According to r²SCAN+rVV10, ordered W0.5Mo0.5Te0.5Se1.5 (P-6m2, hexagonal) (T = 300 K) has a frequency below which phonons contribute 50% of κL in 100 nm grains of 81 cm^-1 and a frequency below which phonons contribute 90% of κL in 100 nm grains of 124 cm^-1.

At the r²SCAN level, cobalt phosphosulfide (Pbca, orthorhombic) (T = 600 K) shows a κph ∥ a of 19 W/m-K, a κ_lat (b axis) of 19 W/m-K and a κph ∥ c of 16 W/m-K.

According to r²SCAN + SOC, hole carriers in Ga7BN8 (Cm, monoclinic) has an absolute Seebeck coefficient S(T = 600 K) at doping level N = 1e+18 cm⁻³ of 723 μV K⁻¹, an absolute Seebeck coefficient S(T = 600 K) at doping level N = 1e+19 cm⁻³ of 525 μV K⁻¹, an absolute Seebeck coefficient S(T = 600 K) at doping level N = 1e+20 cm⁻³ of 329 μV K⁻¹ and an absolute Seebeck coefficient S(T = 600 K) at doping level N = 1e+21 cm⁻³ of 152 μV K⁻¹.

At the r²SCAN + SOC level, holes in Ir2ZnB2 (I4/mmm) (remark: The undoped crystal's own electrons and holes change the coefficient by 10 μV/K or more up to 10²¹ per cm³ at 300 K, up to 10²¹ at 600 K and up to 10²¹ at 900 K, and the second set's often at heavier doping and lower temperature too. Those values hang on the overlap, and on giving electrons and holes the same relaxation time. r2SCAN can close a real gap. HSE06 gives these bands no gap) shows a peak thermoelectric power factor per relaxation time at room temperature of 3.1 ×10¹⁰ W/(m K² s), a peak thermoelectric power factor per relaxation time at 600 K of 7.5 ×10¹⁰ W/(m K² s) and a peak thermoelectric power factor per relaxation time at 900 K of 8.3 ×10¹⁰ W/(m K² s).

According to r²SCAN, Cu8BaAs4 (I4/m, tetragonal) has a V/N of 16 Å³ per atom. Measurements on it find a volume of 16.69 Å³/atom (diffraction).

At the r²SCAN level, Sc2SrBa2O6 (I4/mmm, tetragonal) shows a pressure derivative of the highest mode frequency of 3.6 cm-1/GPa, a Grueneisen coefficient of the highest-lying vibrational mode of 0.61, a minimum mode Grüneisen parameter for frequencies at or above 50 cm-1 of 0.32 and a bulk modulus of elasticity of 105 GPa.

At the r²SCAN+rVV10 and r²SCAN level, NbCu3Te2Se2 (Cmm2, orthorhombic) shows a position of the strongest Raman peak of 207 cm^-1, an integrated intensity of the strongest Raman line as a percentage of the total of 54, a Raman scattering efficiency of the most intense mode of 7400 ×10⁻⁹ per cm per sr, a combined scattering efficiency of all Raman-active modes of 14000 ×10⁻⁹ per cm per sr and an average ion-clamped dielectric constant of 8.32.

At the r²SCAN level, Sc2SeS2 (Immm) (at 300 K) shows a lattice thermal conductivity along the a axis within a single 100 nm grain of 7.5 W/m-K, a b-axis lattice thermal conductivity of a single 100 nm grain of 6.2 W/m-K and a lattice contribution to the thermal conductivity along c within one grain of size 100 nm of 3.6 W/m-K.